Calculated properties

Within PBEsol, the (100) surface plane of CdZnO₂ (space group Pna2₁) (11.8 Å film) is found to have an electron affinity of 5.2 eV.
Within HSE06+BSE, a 2D form of alpha-ZrI₂ (1 layer) is found to have an Eb (lowest direct exciton) of 0.506 eV and an E_opt (first bright exciton) of 0.500 eV.
BaSb₂Al₂O₇ (space group R32) was studied in r2SCAN+D3(BJ), where its computed largest energy gap near the Fermi level equals 3.748 eV and its computed E_LUMO − E_HOMO equals 3.748 eV.
Within PBEsol, lanthanum on the thorium site in Rb₂CaThSe₄ (space group P2/m) (1 in 4) is found to have an a-axis lattice constant of 7.407 angstrom, a b-axis length of 4.341 angstrom, a cell length c of 8.257 angstrom, an average nearest-neighbor distance at the 6-coordinate dopant site of 2.990 angstrom and a lattice volume change on a per-atom basis of 0.436 %.
Measurements on GaTaO4 (P2/c) find a band gap of 4.61 eV (powder, diffuse reflectance). wolframite-type GaTaO₄ was studied in LDA, where its computed largest energy gap near the Fermi level equals 3.341 eV and its computed E_LUMO − E_HOMO equals 3.341 eV.
Within PBEsol, carbon on the oxygen site (site 1 of 3) in La₄Ni₃O₈ (space group I4/mmm) (1 in 16) is found to have an a-axis lattice constant of 3.911 angstrom, a cell length c of 26.15 angstrom, an average nearest-neighbor distance at the 2-coordinate dopant site of 1.787 angstrom and a lattice volume change on a per-atom basis of 1.059 %.
The (11-20) surface plane of CsY₂TlSe₄ (space group P-6m2) (4.1 Å film) was studied in HSEsol, where its computed minimum direct band gap equals 3.248 eV.
The (11-20) surface of Y3C (space group R-3m) (7.1 Å film) was studied in PET-OMAD-S (machine-learned potential), where its E_surf equals 1.0 J/m^2.
Within BEEF-vdW, Ru₂CuAl (space group P4/mmm) is found to have an atomic volume of 13 Å3/atom.
Within PBEsol, the (001) surface plane of CsAgTeS₃ (space group P2₁/c) (8.2 Å film) is found to have a mean NN distance of 2.555 angstrom, a height difference between the highest and lowest nuclei in the film of 9.012 angstrom and a minimum nearest-neighbour distance of 2.326 angstrom.
Within r2SCAN, MnTe₄ (space group P4/mcc) (remark: not the ground state; doubtful: it relaxed to a cell whose proportions differ from the given one's by over 8%) is found to have an atomic volume of 31 Å3/atom.
TaW₅Mo₄ (space group P4/mmm) was studied in PET-OMAD-S (machine-learned potential), where its bulk modulus B equals 270 GPa.